According to r²SCAN, the V 2p core level of A15 V3Co (reference: vanadium, in space group 229) has a Fermi-level-referenced binding energy (BE) of 512.56 eV, a core-level shift (CLS) of 0.46 eV, an initial-state shift of 0.34 eV and a final-state part of the XPS binding energy shift of 0.12 eV. According to r²SCAN, Ti2GaC MAX phase has a Ti-projected mean phonon frequency of 287 cm-1, a Ga-projected mean phonon frequency of 132 cm-1 and a C-projected mean phonon frequency of 606 cm-1. According to r²SCAN, TiCu2P [I41/amd, no. 141] has a maximum phonon energy of 47 meV. At the r2SCAN+U level, orthoferrite SmFeO3 [Pnma] (at 600 K) shows a cubic force at classical thermal amplitudes (% of harmonic) of 20, a percentage contribution of four-phonon processes to the scattering of heat-carrying phonons of 11 and a percentage contribution of tunneling to thermal conductivity of 20. At the r2SCAN + SOC level, AgAuTe [C2/m, no. 12] (remark: The undoped crystal's own electrons and holes change the coefficient by 10 μV/K or more up to 10²¹ per cm³ at 300 K, up to 10²¹ at 600 K and up to 10²¹ at 900 K, and the second set's often at heavier doping and lower temperature too. Those values hang on the overlap, and on giving electrons and holes the same relaxation time. r2SCAN can close a real gap. HSE06 gives these bands no gap) shows an intrinsic carrier concentration n_i at T = 300 K of 4.5e+20 cm^-3, an intrinsic carrier concentration n_i at T = 600 K of 4.7e+20 cm^-3 and an intrinsic carrier concentration n_i at T = 900 K of 5.2e+20 cm^-3. At the HSE06 + SOC level, ordered In0.75Al0.25N [Cm, no. 8] shows an electrical conductivity per relaxation time σ/τ of the undoped material at 900 K of 0.0010 ×10¹⁸ per Ω m s. According to HSE06 + SOC, electrons in Rb2ZrF6 [P-3m1, no. 164] (remark: The electrons are so heavy that they may hop rather than move in bands, which the calculation assumes) has a Seebeck coefficient (1e+18 cm⁻³ doping, 900 K) of -851 μV K⁻¹, a Seebeck coefficient (1e+19 cm⁻³ doping, 900 K) of -652 μV K⁻¹, a Seebeck coefficient (1e+20 cm⁻³ doping, 900 K) of -454 μV K⁻¹ and a Seebeck coefficient (1e+21 cm⁻³ doping, 900 K) of -256 μV K⁻¹. According to r2SCAN+rVV10, Sr2ZnBiAs [Cmc21, no. 36] has a square root of the per-axis mean-square displacement (MSD) of Sr at 0 K of 0.046 Å, a square root of the per-axis mean-square displacement (MSD) of Zn at 0 K of 0.051 Å, a square root of the per-axis mean-square displacement (MSD) of Bi at 0 K of 0.036 Å and a square root of the per-axis mean-square displacement (MSD) of As at 0 K of 0.044 Å. At the r2SCAN+U level, ZnMn3O7 [R-3, no. 148] shows a square root of the per-axis mean-square displacement (MSD) of Zn at 0 K of 0.041 Å, a square root of the per-axis mean-square displacement (MSD) of Mn at 0 K of 0.035 Å and a square root of the per-axis mean-square displacement (MSD) of O at 0 K of 0.051 Å. At the r2SCAN + SOC level, holes in C5H5N2NaO4 [P-1] shows a Seebeck coefficient (1e+18 cm⁻³ doping, 300 K) of 649 μV K⁻¹, a Seebeck coefficient (1e+19 cm⁻³ doping, 300 K) of 451 μV K⁻¹, a Seebeck coefficient (1e+20 cm⁻³ doping, 300 K) of 254 μV K⁻¹ and a Seebeck coefficient (1e+21 cm⁻³ doping, 300 K) of 69 μV K⁻¹. According to r2SCAN+U, CaVSi2O6 [C2/c, no. 15] (calculated at 300 K) has a cubic force at classical thermal amplitudes (% of harmonic) of 14, a percentage contribution of four-phonon processes to the scattering of heat-carrying phonons of 10 and a percentage contribution of tunneling to thermal conductivity of 7. According to HSE06 + SOC, electrons in ScMo2O7F [P2/c, no. 13] has a Seebeck coefficient (1e+18 cm⁻³ doping, 900 K) of -704 μV K⁻¹, a Seebeck coefficient (1e+19 cm⁻³ doping, 900 K) of -505 μV K⁻¹, a Seebeck coefficient (1e+20 cm⁻³ doping, 900 K) of -308 μV K⁻¹ and a Seebeck coefficient (1e+21 cm⁻³ doping, 900 K) of -122 μV K⁻¹. According to r2SCAN and r2SCAN+rVV10, Rb2Hg3Se4 [Ibam, no. 72] has a highest LO frequency of the IR-active modes of 246 cm-1. At the r²SCAN level, L12 Ag3In shows a cell volume per atom of 18 A^3/atom. In experiments on Ag3In (Pm-3m), the volume is 17.79 Å³/atom (diffraction). According to r²SCAN, KNd2CuS4 [Cmcm, no. 63] has an electron Fröhlich parameter α_e of 1.93, an electron-polaron binding energy E_b of 60 meV, an electron-polaron mass m_pol of 1.0 m₀, a hole Fröhlich coupling constant of 2.32, a polaron binding energy for holes of 73 meV and a polaronic hole mass of 1.7 m₀. According to r2SCAN and r2SCAN+rVV10, SeO2 [Cc, no. 9] (remark: signs depend on the cell's orientation) has a bare electronic contribution to r11 of -2.95 pm/V, a bare electronic contribution to r51 of -0.72 pm/V, a bare electronic contribution to r23 of 0.21 pm/V, a bare electronic contribution to r33 of 0.42 pm/V, a bare electronic contribution to r53 of -0.21 pm/V and a bare electronic contribution to r62 of 0.24 pm/V. At the r2SCAN + SOC level, electrons in AuGeP [C2, no. 5] (remark: The undoped crystal's own electrons and holes change the coefficient by 10 μV/K or more up to 10¹⁸ per cm³ at 600 K and up to 10¹⁹ at 900 K, and the second set's often at heavier doping and lower temperature too. Those values, of which some even have their sign reversed, hang on the gap, and on giving electrons and holes the same relaxation time. r2SCAN usually makes a gap too narrow. HSE06 gives these bands a gap of 0.57 eV) shows a Seebeck coefficient (1e+18 cm⁻³ doping, 600 K) of -200 μV K⁻¹, a Seebeck coefficient (1e+19 cm⁻³ doping, 600 K) of -316 μV K⁻¹, a Seebeck coefficient (1e+20 cm⁻³ doping, 600 K) of -177 μV K⁻¹ and a Seebeck coefficient (1e+21 cm⁻³ doping, 600 K) of -96 μV K⁻¹. According to r2SCAN+rVV10, orthorhombic GeS2 [Fdd2, no. 43] (calculated at 600 K) has a median group velocity v_g of the heat carriers in the most thermally resistive direction of 1.3 km s⁻¹ and a median relaxation time of heat-carrying phonons along the lowest-κ direction of 5.0 ps. According to HSE06 + SOC, electrons in Zn2Si2As3P [C2, no. 5] has a Seebeck coefficient (1e+18 cm⁻³ doping, 600 K) of -575 μV K⁻¹, a Seebeck coefficient (1e+19 cm⁻³ doping, 600 K) of -379 μV K⁻¹, a Seebeck coefficient (1e+20 cm⁻³ doping, 600 K) of -194 μV K⁻¹ and a Seebeck coefficient (1e+21 cm⁻³ doping, 600 K) of -74 μV K⁻¹. According to r²SCAN, BaCu2O2 [I41/amd, no. 141] has a highest LO frequency of the IR-active modes of 638 cm-1. At the r2SCAN+rVV10 level, ordered Mg0.5Cd0.5Te [R3m, no. 160] (calculated at 300 K) shows a cubic force at classical thermal amplitudes (% of harmonic) of 24, a percentage contribution of four-phonon processes to the scattering of heat-carrying phonons of 25 and a percentage contribution of tunneling to thermal conductivity of 1. According to r²SCAN, LaCu2In [Fm-3m] has a La-projected mean phonon frequency of 117 cm-1, a Cu-projected mean phonon frequency of 85 cm-1 and an In-projected mean phonon frequency of 98 cm-1. According to HSE06 + SOC, IrSbSe [Pca21] has a S (undoped, 900 K) of 47 μV K⁻¹. At the r²SCAN level, LaRu2Al2B [P4/mmm] shows a F_vib including zero-point energy at 50 K of 49 meV atom⁻¹, a F_vib including zero-point energy at 100 K of 46 meV atom⁻¹, a F_vib including zero-point energy at 200 K of 33 meV atom⁻¹, a F_vib including zero-point energy at 298 K of 11 meV atom⁻¹, a F_vib including zero-point energy at 600 K of -96 meV atom⁻¹ and a F_vib including zero-point energy at 1000 K of -295 meV atom⁻¹. At the r²SCAN level, SrMgGe [Pnma, no. 62] shows an rms vibrational amplitude of Sr in the a direction at 298 K of 0.099 Å, a root-mean-square displacement of strontium atoms along b at 298 K of 0.101 Å, a root-mean-square displacement of strontium along the c axis at 298 K of 0.103 Å, an rms vibrational amplitude of Mg in the a direction at 298 K of 0.107 Å, a root-mean-square displacement of magnesium atoms along b at 298 K of 0.099 Å and a root-mean-square displacement of magnesium along the c axis at 298 K of 0.110 Å. At the r2SCAN+rVV10 level, AgCuHgSnSe4 [I-4, no. 82] shows a N(E_F) with SOC of 0.00 per eV per atom. According to r2SCAN+rVV10, Sn3WO6 [C2/c, no. 15] has a highest phonon frequency ω_max of 906 cm-1, a mean vibrational frequency of 307 cm-1, a Debye temp. (from avg. phonon frequency) of 590 K, a largest frequency gap in the phonon band structure of 77 cm-1, a ZPVE of 57.2 meV atom⁻¹ and a c_V(298 K) of 0.315 kJ/(kg K). According to r2SCAN + SOC, Tb2MgGe2 [P4/mbm, no. 127] (remark: The undoped crystal's own electrons and holes change the coefficient by 10 μV/K or more up to 10²¹ per cm³ at 300 K, up to 10²¹ at 600 K and up to 10²¹ at 900 K, and the second set's often at heavier doping and lower temperature too. Those values hang on the overlap, and on giving electrons and holes the same relaxation time. r2SCAN can close a real gap. In the DFT code and without spin-orbit coupling, HSE06 gives these bands no gap) has an intrinsic carrier concentration n_i at T = 300 K of 1e+21 cm^-3, an intrinsic carrier concentration n_i at T = 600 K of 1.1e+21 cm^-3 and an intrinsic carrier concentration n_i at T = 900 K of 1.2e+21 cm^-3. According to r²SCAN, Sn3O4 [P42/mbc, no. 135] (calculated at 300 K) has an ω at 50% κ_ph accumulation of 36 cm-1 and an ω at 90% κ_ph accumulation of 166 cm-1. At the r2SCAN+rVV10 level, Ga4GeSb2Se [I-42m, no. 121] shows a square root of the per-axis mean-square displacement (MSD) of Ga at 0 K of 0.046 Å, a square root of the per-axis mean-square displacement (MSD) of Ge at 0 K of 0.043 Å, a square root of the per-axis mean-square displacement (MSD) of Sb at 0 K of 0.038 Å and a square root of the per-axis mean-square displacement (MSD) of Se at 0 K of 0.042 Å. According to r²SCAN, ScHf4N5 [I4/m, no. 87] has a highest phonon frequency ω_max of 539 cm-1, a mean vibrational frequency of 333 cm-1, a Debye temp. (from avg. phonon frequency) of 638 K, a largest frequency gap in the phonon band structure of 186 cm-1, a ZPVE of 61.9 meV atom⁻¹ and a c_V(298 K) of 0.236 kJ/(kg K). At the r²SCAN level, ZnAs2 [P21/c, no. 14] (calculated at 300 K) shows an ω at 50% κ_ph accumulation of 37 cm-1 and an ω at 90% κ_ph accumulation of 80 cm-1.